First-principles data

formula; symmetry; system; theory; remark; result; experimental value
TiSiGe; Amm2; +0.75% biaxial strain in the (010) plane; DFT-PBEsol; -; "electronic density of states near the Fermi level (within about 0.2 eV) 0.277 states/eV per atom; E_strained − E_unstrained 1.293 meV atom⁻¹; average in-plane normal stress (+ tensile, − compressive) 1.856 GPa"; -
niobium(IV) selenide (NbSe2); Fmm2; -; r2SCAN+D3(BJ); -; "electronic density of states near the Fermi level (within about 0.2 eV) 0.910 states/eV per atom; average electron speed at the Fermi level 2.371 10⁵ m/s"; -
NiAu3Mo; C2/c; -; DFT-PBEsol; -; electronic density of states near the Fermi level (within about 0.2 eV) 0.846 states/eV per atom; -
VPtS4; P2/m; -; DFT (r2SCAN); -; "electronic density of states near the Fermi level (within about 0.2 eV) 0.416 states/eV per atom; spin polarization P close to the Fermi level 67.66 %; maximum local spin moment 1.305 μB"; -
fct iron platinum; -; +4.5% shear, axes [110] and [001]; revTPSS; -; "electronic density of states near the Fermi level (within about 0.2 eV) 0.621 states/eV per atom; average electron speed at the Fermi level 5.281 10⁵ m/s; spin polarization P close to the Fermi level -39.04 %; maximum local spin moment 2.922 μB; E_strained − E_unstrained 11.21 meV atom⁻¹; tangential stress 5.901 GPa"; FePt (P4/mmm): ordered moment = 2.8 μB (for Fe, by neutron diffraction, on a bulk sample)
Sn3Ni4MgCa2; P-4m2; -; DFT (r2SCAN); -; electronic density of states near the Fermi level (within about 0.2 eV) 0.615 states/eV per atom; -
Ga6Zr; Fm-3m; -; DFT (LDA); -; electronic density of states near the Fermi level (within about 0.2 eV) 0.451 states/eV per atom; -
ZnPt2Ge2; P-3m1; -; rev-vdW-DF2; -; electronic density of states near the Fermi level (within about 0.2 eV) 0.424 states/eV per atom; -
CrSeO6; P4/mmm; -; DFT (r2SCAN); -; electronic density of states near the Fermi level (within about 0.2 eV) 0.459 states/eV per atom; -
InPt2Y2; Immm; -; DFT (r2SCAN); -; electronic density of states near the Fermi level (within about 0.2 eV) 0.520 states/eV per atom; -
Mo5Co4Nb; P4/mmm; at the lattice parameters of NbW4Mo5; DFT (r2SCAN); -; "electronic density of states near the Fermi level (within about 0.2 eV) 0.794 states/eV per atom; spin polarization P close to the Fermi level 24.51 %; maximum local spin moment 1.935 μB"; -
Sn3S4Te2; P3m1; on the lattice of Zr3S4Te2; MS2; -; electronic density of states near the Fermi level (within about 0.2 eV) 0.248 states/eV per atom; -
vanadium(IV) sulfide (VS2); P42/mnm; +2.25% shear, axes [001] and [110]; DFT (r2SCAN); -; "electronic density of states near the Fermi level (within about 0.2 eV) 0.828 states/eV per atom; E_strained − E_unstrained 1.985 meV atom⁻¹; tangential stress 1.658 GPa"; -
Na3CrO4; I-42m; -; DFT (r2SCAN); -; "electronic density of states near the Fermi level (within about 0.2 eV) 0.272 states/eV per atom; spin polarization P close to the Fermi level 100 %; maximum local spin moment 0.943 μB"; -
CrMgH6; R-3; -; DFT (r2SCAN); -; "electronic density of states near the Fermi level (within about 0.2 eV) 0.091 states/eV per atom; spin polarization P close to the Fermi level 29.56 %; maximum local spin moment 2.537 μB"; -
ThPb; R-3m; -; hybrid DFT (HSE06); doubtful; "electronic density of states near the Fermi level (within about 0.2 eV) 0.655 states/eV per atom; average electron speed at the Fermi level 6.151 10⁵ m/s"; -
ordered MnSe0.5Te0.5; P3m1; -; DFT-PBEsol; "not the ground state; doubtful: two programs disagree under PBEsol"; electronic density of states near the Fermi level (within about 0.2 eV) 0.656 states/eV per atom; -
PdHf; P4/nmm; -3% (110) biaxial strain; DFT (LDA); -; "electronic density of states near the Fermi level (within about 0.2 eV) 0.813 states/eV per atom; average electron speed at the Fermi level 2.969 10⁵ m/s"; -
CoPd2HfSi4; Pm; -; DFT (r2SCAN); -; electronic density of states near the Fermi level (within about 0.2 eV) 0.336 states/eV per atom; -
U2Zr; P6/mmm; -; PBEsol+SOC; -; electronic density of states near the Fermi level (within about 0.2 eV) 2.077 states/eV per atom; -
Ni3Sn; I4/mmm; -; DFT-PBEsol; -; electronic density of states near the Fermi level (within about 0.2 eV) 0.900 states/eV per atom; -
Sn4NiPd; P4/mmm; uniaxial strain ∥ [001]: +0.75%; BLYP; -; "electronic density of states near the Fermi level (within about 0.2 eV) 0.499 states/eV per atom; E_strained − E_unstrained 0.392 meV atom⁻¹; uniaxial normal stress (compression negative) 0.510 GPa"; -
Ir3MoTi4; I4/mmm; -; hybrid DFT (HSE06); -; "electronic density of states near the Fermi level (within about 0.2 eV) 0.407 states/eV per atom; elastic constant C11 384.6 GPa; elastic constant C12 169.6 GPa; elastic constant C13 158.9 GPa; elastic constant C33 452.3 GPa; elastic constant C44 110.7 GPa"; -
Ag5Pt3; Cmmm; -; hybrid DFT (HSE06); -; electronic density of states near the Fermi level (within about 0.2 eV) 0.341 states/eV per atom; -
Sc2MnCuSi4; Amm2; -; OFR2; -; electronic density of states near the Fermi level (within about 0.2 eV) 0.484 states/eV per atom; -
V3Mo3RhGa; R3; -; DFT (LDA); -; electronic density of states near the Fermi level (within about 0.2 eV) 1.264 states/eV per atom; -
SnAg5Sb; P4/mmm; -; vdW-DF-cx; -; electronic density of states near the Fermi level (within about 0.2 eV) 0.294 states/eV per atom; -
Mo2ZrSiC4; P3m1; +1% biaxial strain parallel to (11-20), zero out-of-plane strain; DFT-PBEsol; -; "electronic density of states near the Fermi level (within about 0.2 eV) 0.349 states/eV per atom; E_strained − E_unstrained 3.178 meV atom⁻¹; average in-plane normal stress (+ tensile, − compressive) 4.123 GPa"; -
TiSi2-type titanium digermanide; -; uniaxial ε_[100] = +3%, ε⊥ = 0; DFT (r2SCAN); -; "electronic density of states near the Fermi level (within about 0.2 eV) 0.340 states/eV per atom; E_strained − E_unstrained 9.754 meV atom⁻¹; uniaxial normal stress (compression negative) 6.395 GPa"; -
TaRh2Al; P4/mmm; -3% uniaxial strain along [110], other dimensions held; LAK; -; "electronic density of states near the Fermi level (within about 0.2 eV) 0.434 states/eV per atom; average electron speed at the Fermi level 6.698 10⁵ m/s"; -
Ta6W; I4/mmm; at the lattice parameters of WMo6; TM; doubtful; electronic density of states near the Fermi level (within about 0.2 eV) 1.015 states/eV per atom; -
PbRhSc3Y3Si; P-6; -3.6% (0001) biaxial strain; DFT-PBEsol; doubtful: the average over energy may be far from the value at the Fermi level itself, and can even change the other way; electronic density of states near the Fermi level (within about 0.2 eV) 1.027 states/eV per atom; -